DFT results

At the GGA-PBE level, LaNiC2 [No. 38] shows an enthalpy of formation of -0.32 eV per atom.
According to GGA-PBEsol, the MnP-type NiGe (100) surface (8.1 Å slab) has a WF of 4.69 eV.
At the r²SCAN level, Fe on the Ni site in NbNiSi [No. 216] (substituted fraction x = 1/8) (remark: doubtful) shows a density of states N(E) averaged over approximately E_F ± 0.4 eV of 0.667 states/eV per atom.
At the vdW-DF2 level, a neutral native Hg interstitial in BaHg [No. 221] (supercell size: 32 atoms, chemical potential limit: Ba-rich) (remark: doubtful: it includes the strain energy of another functional's geometry) shows an E_f of 2.70 eV.
According to HSE06@PBE, a two-dimensional crystal of Sn3S2Se4 [No. 12] (N = 2 layers) has a conduction band minimum below the vacuum level of 5.09 eV.
At the HSE06@PBE level, the theta-Al2O3 (100) surface [No. 12] (5.8 Å slab) shows an ionization potential of 8.37 eV.
At the GGA-PBEsol level, In3GaP4 [No. 215] shows a bulk modulus B of 71 GPa.
At the rev-vdW-DF2 level, the rock-salt YSb (110) surface [No. 225] (10.8 Å slab) shows a density of states N(E) averaged over approximately E_F ± 0.2 eV of 0.340 states/eV per atom.
According to GGA-PBEsol, the Co2NiSi6 (100) surface [No. 71] (3.8 Å slab) has a computed electronic band gap of 0.00 eV.
According to PBE0@PBE, the GaAlN2 (010) surface [No. 26] (16.3 Å slab) has a computed electronic band gap of 4.36 eV.
At the PET-OMAD-S (machine-learned potential) level, the B1 InN (001) surface (11.8 Å slab) shows an E_surf of 0.84 J/m2.
At the HSE06 level, Hf3Zr3N6SO2 [Cm] shows a computed electronic band gap of 2.25 eV.
According to MACE-MPA-0 (machine-learned potential), the (010) surface of Ta2AsP [Imm2] (8.5 Å film) has an E_surf of 2.22 J/m2.
According to r²SCAN, α-cristobalite-like CO2 [No. 92] has an atomic volume of 7.5 Å^3/atom. Experimentally, CO2 (Pa-3) has a volume of 14.82 Å³/atom (150 K, diffraction).
At the WC level, neutral interstitial Cu in LuNiP [No. 216] (24-atom supercell, referenced to the pure elements) (remark: doubtful: it includes the strain energy of another functional's geometry) shows an E_f of 1.93 eV.
According to optB86b-vdW, Ir on the Pt site in L12 PtCu3 (substituted fraction x = 1/8) (remark: doubtful: it includes the strain energy of another functional's geometry) has a substitution energy of 1.15 eV.
According to r2SCAN+rVV10, Ti on the Sc site (site 1 of 2) in ScAlN2 [No. 164] (substituted fraction x = 1/12) has a substitution energy of 0.21 eV.
According to GGA-PBEsol, Ti on the Zr site in rock-salt ZrN (substituted fraction x = 1/16) has a lattice parameter a of 4.537 Å, a mean distance between the dopant and its 6 nearest neighbours of 2.223 Å and a relative change in volume per atom of -1.150 %.
At the GGA-PBEsol level, a neutral Zr vacancy (site 1 of 2) in HfZr3O8 [Pmm2] (24-atom cell) shows a computed widest band gap in the vicinity of the Fermi level of 3.776 eV and a computed energy gap between occupied and unoccupied states of 0.000 eV.
At the LDA level, a two-dimensional crystal of vulcanite CuTe [No. 59] (1 monolayer) shows a WF of 4.69 eV.
At the HSE06@PBE level, a two-dimensional crystal of AgNO2 [No. 44] (N = 2 layers) shows a computed electronic band gap of 2.54 eV.
At the r²SCAN level, Li2HfN2 [No. 164] shows a computed minimum direct band gap of 3.126 eV.
At the GGA-PBE level, Ge3Si3N8 [Cc] shows a lattice parameter a of 8.085 Å, a unit-cell parameter b of 13.94 Å and a lattice constant c of 5.818 Å.
According to MACE-MPA-0 (machine-learned potential), Pd5PtGa2 [I4/mmm] has a Debye characteristic temperature from elastic data of 277.0 K.